compound  symmetry  system  functional  remark  result  measured
PtAu3Cu2Al10  Amm2, #38  -  DFT-r2SCAN  -  density of states within about 0.4 eV of the Fermi level 0.296 states/eV per atom  -
TiNi2Ga  P4/mmm, #123  -  PET-OMat-S (machine-learned potential)  -  bulk modulus 150 GPa  -
FeCu2  P2_1/m, #11  -  DFT-PBEsol  not the ground state  theoretical band gap 0.00 eV  -
Zr2N2Te  Immm, #71  -  PET-OMAD-S (machine-learned potential)  -  lowest optical phonon at the zone centre (negative if imaginary) 32.29 cm⁻¹  -
Ag4Zn2TiGeTe8  C2, #5  -  DFT-HSE06  -  theoretical band gap 1.31 eV  -
Na2BaSrB2O6  Cm  +1% biaxial strain in the (100) plane  HSE06+BSE  -  binding energy of the lowest direct exciton 0.784 eV; refractive index at 589 nm with excitons 1.804  -
YPd6Sb  P4/mmm, #123  -1.2% uniaxial strain along [001]  DFT-r2SCAN  -  density of states within about 0.2 eV of the Fermi level 0.424 states/eV per atom; energy relative to the unstrained cell 0.848 meV/atom; uniaxial stress, positive in tension -1.349 GPa  -
C5H12S4  I-4, #82  -  SCAN  doubtful: it includes the strain energy of another functional's geometry  formation energy -0.14 eV/atom  -
Na2Pt3O4  Immm  -  MACE-MPA-0 (machine-learned potential)  without LO-TO splitting  highest zone-center phonon frequency 470 cm-1  -
Ag2ZnSiS2Se2  C2, #5  -  DFT-r2SCAN  -  formation energy -0.51 eV/atom  -
MgHg2STe2  P3m1  -  SG4  -  volume 30.4 Å³/atom  -
LiCuZnHfS4  P222, #16  +2% uniaxial strain along [010], other dimensions held  TPSS  -  hole mass (harmonic mean over directions) 1.457 m_e  -
PdAuIn  I4mm, #107  -1.5% uniaxial strain along [001]  DFT-PBEsol  -  theoretical band gap 0.00 eV  -
Rb3ReO4  Imm2, #44  -  TASK  doubtful  mean electron effective mass 3.51 m_e  -
vanadium aluminum carbide MAX phase  -  -1.6% biaxial strain in the (11-20) plane  DFT-r2SCAN  -  density of states within about 0.2 eV of the Fermi level 0.522 states/eV per atom; energy relative to the unstrained cell 7.737 meV/atom; mean in-plane stress, positive in tension -6.574 GPa  -
V2CoNi2Si4  P3m1, #156  -  DFT-r2SCAN  -  volume 13.3 Å³/atom  -
La3Y2LuO9  P3m1, #156  -1.5% biaxial strain in the (10-10) plane  HSE12s  -  theoretical band gap 5.11 eV  -
YHCl2  P6_3/mmc, #194  -  rMGGAC  doubtful: the result may have an error that comes from the set-up or the analysis  mean electron effective mass 1.51 m_e  -
MgS (magnesium sulfide)  P6_3mc, #186  -  DFT (LDA)  -  mean electron effective mass 0.24 m_e  -
V3IrNi3Si5  R3m  -  PBEsol+DMFT  -  theoretical band gap 0.00 eV  -
Be2Zn5S7  R3m  +3% biaxial strain in the (0001) plane  DFT-PBEsol  -  mean electron effective mass 0.22 m_e  -
YFeB  P4/nmm  +1% biaxial strain in the (001) plane  DFT-PBEsol  -  theoretical band gap 0.00 eV  -
MgSiAsP  P1, #1  P1 order with 58% unlike pairs  SCAN  -  formation energy -0.46 eV/atom  -
Pd2Zn3  P-3m1, #164  +2% biaxial strain in the (0001) plane  SevenNet-0 (machine-learned potential)  -  volume 17.0 Å³/atom  -
NaHg2InS4  Cm, #8  on the lattice of AgHg2InS4  DFT-HSE06  -  theoretical band gap 1.48 eV  -
Ga2InPAs2  P3m1  -  PET-OMAD-S (machine-learned potential)  -  volume 23.6 Å³/atom  -
Au2N2C2SO  Pm, #6  -  rev-vdW-DF2  -  shear modulus (Hill average) 4.74 GPa; Young's modulus (Hill average) 12.77 GPa; Poisson's ratio (Hill average) 0.346  -
C30H12O4  P-1, #2  at 4 GPa  rVV10  -  volume 8.2 Å³/atom  C30H12O4 (P-1) at ambient pressure: volume 9.88 Å³/atom (298 K, diffraction)
Ca3Ga2O6  I4/mmm, #139  -  DFT-PBEsol  -  hole mass (harmonic mean over directions) 1.040 m_e; shear modulus (Hill average) 43.84 GPa; Young's modulus (Hill average) 118.7 GPa; elastic constant C11 183.8 GPa; elastic constant C12 171.4 GPa  -
C10H16N2Se2  P-1, #2  at 1 GPa  r²SCAN+D3(BJ)  -  theoretical smallest direct gap 2.894 eV  -
ordered Hg0.75Zn0.25S0.25Te0.75  R3m, #160  -  DFT (LDA)  -  formation energy -0.19 eV/atom  -
Co2Pd2Cu3  Imm2, #44  +2% uniaxial strain along [100], other dimensions held  EAM (force field)  -  energy relative to the unstrained cell 3.218 meV/atom; uniaxial stress, positive in tension 3.969 GPa  -